First-principles data

crystal & symmetry & case & functional & remark & result & experimental value \\
\hline
rhombohedral K$_{2}$MnGeF$_{6}$ & R-3 & 120° magnetic spiral & HSE06 & - & computed bandgap 4.41 eV & - \\
orthorhombic Pd$_{3}$Co$_{5}$ & Pmm2 & - & MACE-MPA-0 (machine-learned potential) & - & ΔE$_{f}$ 0.07 eV per atom & - \\
orthorhombic copper antimony disulfide & Pnma & under 3 GPa & evGW@r²SCAN & - & computed minimum direct band gap 1.506 eV; 50th-percentile optical transition energy 3.769 eV & CuSbS2 (orthorhombic chalcostibite, Pnma) at ambient pressure: smallest direct gap 1.41 eV (powder, UV-VIS-NIR diffuse reflectance) \\
orthorhombic Au$_{3}$TaSe$_{4}$ & Imm2 & - & r²SCAN & - & volume per atom 29.3 Å³/atom & - \\
Cs2Li2RhO4 & Immm & +3% biaxial strain in the (001) plane & PBEsol & - & volume per atom 16.4 Å³/atom & - \\
tetragonal ScRh$_{2}$CoB & P4/mmm & - & PET-OMat-S (machine-learned potential) & - & frequency of the lowest Γ-point optical mode (negative values denote imaginary frequencies) 126.4 cm⁻¹ & - \\
trigonal Sc$_{3}$UCo$_{6}$Ge$_{2}$ & P3m1 & ε$_{biax}$ = +2% in the (0001) plane & PBEsol+SOC & - & volume per atom 14.0 Å³/atom & - \\
orthorhombic Zr$_{2}$Co$_{2}$Li & Immm & uniaxial ε_[010] = -3%, ε$_{⊥}$ = 0 & PBEsol & doubtful: the average over energy may be far from the value at the Fermi level itself, and can even change the other way & mean density of states in a window of roughly ±0.2 eV centred on E$_{F}$ 0.794 states/eV per atom & - \\
Co5NiSe8 & F-43m & on the lattice of Co5NiS8 & PBEsol+DMFT & - & highest long-lived on-site d-electron moment in the paramagnetic (PM) phase 0.232 μ_B; largest unscreened (instantaneous) d-shell local moment 1.479 μ_B; effective mass enhancement 1.275 & - \\
rhombohedral Al$_{5}$As$_{7}$GaIn & R3m, no. 160 & on the lattice of InGaAl5P7 & HSE06 & - & computed minimum direct band gap 1.963 eV; arithmetic mean of the Voigt and Reuss shear moduli 41.27 GPa; E$_{VRH}$ 110.3 GPa; single-crystal elastic constant C11 177.2 GPa; single-crystal elastic constant C12 84.41 GPa; single-crystal elastic constant C13 74.66 GPa & - \\
orthorhombic HfZr$_{2}$N & Immm & - & SCAN & - & mean density of states in a window of roughly ±0.2 eV centred on E$_{F}$ 0.521 states/eV per atom; mean magnitude of the group velocity on the Fermi surface 3.870 10⁵ m/s & - \\
orthorhombic Cd$_{2}$HfZrN$_{4}$ & Imma & Imma chemical order, 62% hetero-pairs & PBEsol & - & mean density of states in a window of roughly ±0.4 eV centred on E$_{F}$ 0.122 states/eV per atom; arithmetic mean of the Voigt and Reuss shear moduli 84.78 GPa; E$_{VRH}$ 222.9 GPa; Γ-point frequency of the computational cell's topmost phonon branch 611.0 cm⁻¹; E − E(P2/m ordering) 100.8 meV per atom; polycrystalline Poisson's ratio ν (Hill average) 0.315 & - \\
tetragonal SrIr$_{2}$P$_{2}$ & I4/mmm & uniaxial ε_[110] = +3%, ε$_{⊥}$ = 0 & PBEsol & - & mean density of states in a window of roughly ±0.2 eV centred on E$_{F}$ 0.412 states/eV per atom; strain-induced change in total energy 14.73 meV per atom; longitudinal stress in uniaxial tension (+) or compression (−) 8.114 GPa & - \\
hexagonal NaLuTe$_{2}$ & P6$_{3}$/mmc & - & BEEF-vdW & - & m$_{h}$* (harmonic average over directions) 0.344 m0 & - \\
tetragonal ordered Ba$_{0.8}$Sr$_{0.2}$O & I4/m & - & rigid-ion Morse (force field) & - & bulk modulus B$_{0}$ 60 GPa & - \\
cubic Ba$_{2}$FeBiO$_{6}$ & Fm-3m & - & r²SCAN & not the ground state & mean density of states in a window of roughly ±0.2 eV centred on E$_{F}$ 0.131 states/eV per atom; DOS spin polarization near E$_{F}$ 41.87 %; highest spin moment of any atom 2.991 μ_B & - \\
MgCd4Zn3S8 & P3m1 & +1.6% uniaxial strain along [0001], other dimensions held & r²SCAN & - & m$_{h}$* (harmonic average over directions) 0.557 m0; strain-induced change in total energy 1.909 meV per atom; longitudinal stress in uniaxial tension (+) or compression (−) 1.871 GPa & - \\
rhombohedral In$_{2}$GaB$_{2}$N$_{5}$ & R3m & - & PBEsol & - & electron band mass 0.15 m0 & - \\
monoclinic Ag$_{2}$Al$_{2}$S$_{3}$Te & C2 & - & GW (G₀W₀@HSE06) & - & computed bandgap 3.03 eV & - \\
HfTi3O8 & Immm & -0.8% uniaxial strain along [100] & GFN1-xTB (tight binding) & - & volume per atom 9.7 Å³/atom & - \\
orthorhombic CdZn$_{3}$Se$_{3}$Te & Ima2 & - & PBEsol & - & electron band mass 0.07 m0 & - \\
Sc2TiIn & P4/mmm & on the lattice of Sc2ZrIn & PBEsol & - & θ$_{D}$ from elastic constants 322.0 K & - \\
hexagonal tin monosulfide & P6$_{3}$/mmc & under 1.5 GPa & RPA@r²SCAN & doubtful: it includes the strain energy of another functional's geometry & relative enthalpy (rocksalt structure taken as zero) 86.91 meV per atom & - \\
rock-salt neptunium monosulfide & - & - & PBEsol+SOC & - & net magnetization 1.49 μ_B/atom & - \\